- SrYAgSTe2 (Cmcm), neutral Y vacancy, 36-atom cell: HSE06 (remark: doubtful: the cell, or its vacuum, may be too small for this result) computed widest DOS gap near the Fermi level EF 1.212 eV, net spin magnetic moment per cell 0.000 μ_B, largest atomic spin magnetic moment 0.000 μ_B
- AgCu2PS4 (Pmn21), Mo substitutional on P, substituted fraction x = 1/4: PBEsol computed widest DOS gap near the Fermi level EF 0.347 eV, computed HOMO-LUMO energy gap ΔEHL 0.000 eV
- Mg4Sn3Ge3O16 (P3m1), neutral H interstitial, 26-site supercell: PBEsol computed widest DOS gap near the Fermi level EF 2.074 eV, computed HOMO-LUMO energy gap ΔEHL 0.000 eV
- CaHfS3 (calcium hafnium sulfide) (Pnma), Zr substitutional on Hf, substituted fraction x = 1/8: DD-r²SCANH computed widest DOS gap near the Fermi level EF 2.496 eV, computed HOMO-LUMO energy gap ΔEHL 2.496 eV
- Rb2PdCl4F2 (C2/m), Co substitutional on Pd, substituted fraction x = 1/4: HSE06 (remark: doubtful) computed widest DOS gap near the Fermi level EF 1.279 eV
- CdZnO2 (cadmium zinc oxide) (P3m1): r2SCAN computed widest DOS gap near the Fermi level EF 0.255 eV, computed HOMO-LUMO energy gap ΔEHL 0.255 eV
- ZnO2 (Pa-3), As substituting for Zn, 1 in 16: HSE06 computed widest DOS gap near the Fermi level EF 3.080 eV, computed HOMO-LUMO energy gap ΔEHL 0.000 eV [experimental value: ZnO2 (Pa-3): band gap 4.6 eV (nanostructure, optical absorption)]
- Zr2Sn3S5Se5 (P3m1), Br substituting for S (site 3 of 5), 1 in 15: r²SCAN+D3(BJ) (remark: doubtful: the moment doesn't fit the electron count, so bands are partly filled on this k-mesh) computed widest DOS gap near the Fermi level EF 0.540 eV, computed HOMO-LUMO energy gap ΔEHL 0.000 eV
- stannite-type Cu2CdSiTe4: HSEsol computed widest DOS gap near the Fermi level EF 1.220 eV, computed HOMO-LUMO energy gap ΔEHL 1.220 eV
- Ca3Ga2O6 (I4/mmm), N substituting for O (2-fold site), 16.7% N: HSE06 computed widest DOS gap near the Fermi level EF 1.522 eV, computed HOMO-LUMO energy gap ΔEHL 0.000 eV, net spin magnetic moment per cell 1 μ_B, largest atomic spin magnetic moment 0.648 μ_B
- Ti2Pt2InSb (I-42d): HSE06 computed widest DOS gap near the Fermi level EF 1.283 eV, computed HOMO-LUMO energy gap ΔEHL 1.283 eV
- KNaC2 (Pnma), Cs substituting for K, 1 in 8: TM computed widest DOS gap near the Fermi level EF 3.928 eV, computed HOMO-LUMO energy gap ΔEHL 3.928 eV
- Na2AcBiSe4 (sodium actinium bismuth selenide) (P2/m): HSE06 computed widest DOS gap near the Fermi level EF 2.047 eV, computed HOMO-LUMO energy gap ΔEHL 2.047 eV
- beta-CaB2H8 (P42/m), neutral Li interstitial, 44-site supercell: WC computed widest DOS gap near the Fermi level EF 4.580 eV, computed HOMO-LUMO energy gap ΔEHL 0.000 eV
- Ga5AlAs4Sb2 (P3m1): HSE06 computed widest DOS gap near the Fermi level EF 0.366 eV, computed HOMO-LUMO energy gap ΔEHL 0.366 eV
- SrCaGe (strontium calcium germanide) (F-43m), Na substitutional on Ca, substituted fraction x = 1/8: HSE06 (remark: doubtful) computed widest DOS gap near the Fermi level EF 0.627 eV, net spin magnetic moment per cell 1 μ_B
- MgCd2SeTe2 (Imm2), Hg substitutional on Cd (next to 2 Se and 2 Te), substituted fraction x = 1/10: LMBJ computed widest DOS gap near the Fermi level EF 1.836 eV, computed HOMO-LUMO energy gap ΔEHL 1.836 eV
- Pb6S5Te (C2/m): MGGAC computed widest DOS gap near the Fermi level EF 0.814 eV, computed HOMO-LUMO energy gap ΔEHL 0.814 eV
- HfZrGe2O8 (Pm), neutral H interstitial, 24-site supercell: LAK computed widest DOS gap near the Fermi level EF 3.053 eV, computed HOMO-LUMO energy gap ΔEHL 0.000 eV
- BaB2GeO6 (R-3): HISS computed widest DOS gap near the Fermi level EF 7.180 eV, computed HOMO-LUMO energy gap ΔEHL 7.180 eV
- Ca2CrTaO6 (calcium chromium tantalum oxide) (C2/m), neutral Cr on the Ca site, 40-site supercell: PBEsol (remark: not the ground state) computed widest DOS gap near the Fermi level EF 0.561 eV, computed HOMO-LUMO energy gap ΔEHL 0.561 eV
- LiSrCrF6 (lithium strontium chromium fluoride) (P312), neutral Cr self-interstitial, 27-site supercell: HSE06 (remark: doubtful) computed widest DOS gap near the Fermi level EF 1.297 eV
- B5N3PAs (Imm2): HSE06 computed widest DOS gap near the Fermi level EF 1.171 eV, computed HOMO-LUMO energy gap ΔEHL 1.171 eV
- chalcopyrite CdSiAs2 (I-42d), Mn substituting for Si, 10% Mn: HSEsol (remark: doubtful: the cell isn't fully relaxed) computed widest DOS gap near the Fermi level EF 1.052 eV, computed HOMO-LUMO energy gap ΔEHL 0.000 eV, net spin magnetic moment per cell 3 μ_B, largest atomic spin magnetic moment 4.087 μ_B [experimental value: undoped CdSiAs2 (I-42d): band gap 1.6 eV]
- TlCuHfSe3 (thallium copper hafnium selenide) (Cmcm), Mg substitutional on Cu, substituted fraction x = 1/6: r2SCAN computed widest DOS gap near the Fermi level EF 0.979 eV, computed HOMO-LUMO energy gap ΔEHL 0.000 eV
- TaS4 (tantalum sulfide) (C2/c): r²SCAN+D3(BJ) computed widest DOS gap near the Fermi level EF 0.670 eV, computed HOMO-LUMO energy gap ΔEHL 0.670 eV
- GaAl2P2As (Cm), neutral Ga self-interstitial, 36-site supercell: r2SCAN computed widest DOS gap near the Fermi level EF 1.353 eV, computed HOMO-LUMO energy gap ΔEHL 0.000 eV
- Li2Cu2TeO6 (C2/m), Na substituting for Li, 1 in 8: PBEsol computed widest DOS gap near the Fermi level EF 0.714 eV, computed HOMO-LUMO energy gap ΔEHL 0.714 eV
- GeAs2Te4 (R-3m), Bi substitutional on As, doped with 12.5% bismuth: HSE06 computed widest DOS gap near the Fermi level EF 0.522 eV, computed HOMO-LUMO energy gap ΔEHL 0.522 eV
- Mg2CuAs2O8 (P-1), neutral O vacancy (site 4 of 4), 26-site supercell: DD-r²SCANH (remark: doubtful) computed widest DOS gap near the Fermi level EF 4.978 eV
- zircon (ZrSiO4), Rh substitutional on Si, doped with 25% rhodium: optB86b-vdW (remark: doubtful) computed widest DOS gap near the Fermi level EF 0.767 eV [experimental value: undoped ZrSiO4 (I41/amd): band gap 7.1 eV (estimate from synchrotron-excited luminescence spectra)]
- Ca3VN3 (Cmcm), Sn substituting for V, 1 in 4: HSE06 (remark: doubtful) computed widest DOS gap near the Fermi level EF 0.819 eV